Crystal & Symmetry & Theory & Result & experiment \\
\hline
YTiO$_3$Cl & C2/m & r²SCAN & formation energy -3.35 eV per atom & - \\
cesium lead bismuth telluride (Cs$_2$PbBi$_2$Te$_5$) & R3m & r2SCAN+rVV10 & volume 39.3 Å³ per atom & - \\
potassium lithium zinc sulfide (KLiZnS$_2$) & I$\bar{4}$m2 & evGW0 from r2SCAN & least direct gap by evGW0 4.68 eV & - \\
Mg-Pd-Ag compound MgPdAg$_2$ & P4/mmm & r²SCAN & net magnetic moment 0.00 μB per atom & - \\
Na-Hg compound NaHg$_2$ & P6/mmm & r²SCAN & phonon-limited resistivity at 300 K along the best direction 19.74 μΩ cm; ratio of the highest to the lowest resistivity by direction 1.25; phonon-limited resistivity at 77 K by Ziman's formula in r2SCAN 5.62 μΩ cm; rise of the phonon-limited resistivity with temperature at 300 K in r2SCAN 0.34 % per K; Drude lifetime of the electrons at 300 K in r2SCAN 5.1 fs; plasma energy in r2SCAN 6.49 eV & - \\
strontium zinc nitride (Sr$_2$ZnN$_2$) & I4/mmm & r2SCAN+rVV10 & formation energy -0.77 eV per atom & - \\
barium zirconium sulfide (BaZr$_2$S$_3$) & P$\bar{3}$m1 & r2SCAN+rVV10 & width of the hyperbolic range of photon energy 0.20 eV; chroma C* 25; lightness L* 83; redness a* -8; yellowness b* 23; least plasma energy over polarisations 3.46 eV & - \\
Ca-Mg-Pd compound CaMgPd & Pnma & r²SCAN & share of sunlight that a flat surface absorbs 30 %; plasmonic quality −ε1/ε2 at 350 nm 0.63; reflectance at 350 nm 49 %; transmittance of daylight through a film 10 nm thick 40 %; contrast of the reflectance between polarisations at 350 nm 2 points; ratio of the second-greatest to the greatest of the three principal plasma energies 0.94 & - \\
MnTiO3 & Pnma & r2SCAN+U & computed band gap 2.04 eV & - \\
platinum rhodium oxide (PtRhO$_2$) & R$\bar{3}$m & PBEsol & volume 11.7 Å³ per atom & - \\
thallium fluoride & P4$_2$/m & r2SCAN+rVV10 & net magnetic moment 0.00 μB per atom & - \\
yttrium titanium germanide (YTiGe) & P4/nmm & a learned potential, at 300 K with vibrations, on a structure that the potential relaxed and DFT didn't & volume at 300 K with vibrations by a learned potential 20.93 Å³ per atom & volume = 20.85 Å³/atom (diffraction) \\
thallium antimony sulfide & Pm & rev-vdW-DF2 & formation energy -0.34 eV per atom & - \\
Li-Pd-Zn-In compound LiPdZnIn & F$\bar{4}$3m & phonons alone in r2SCAN, at 300 K & mean free path of electrons at 300 K in r2SCAN 13.2 nm & - \\
InCsSBr2 & P2_1/c & r2SCAN+rVV10 & computed least direct gap 2.99 eV & - \\
sodium bismuth titanate & R3 & r²SCAN & computed band gap 3.09 eV & NaBiTi2O6 (alloy, R3c): band gap = 3.26 eV (diffuse reflectance) \\